| Compound | Space group | experiment | Method | Mean atomic volume [Å³ per atom] |
|---|---|---|---|---|
| titanium | Fm-3m | Ti (P63/mmc): volume 17.66 Å³/atom (diffraction) | LDA | 16.1 |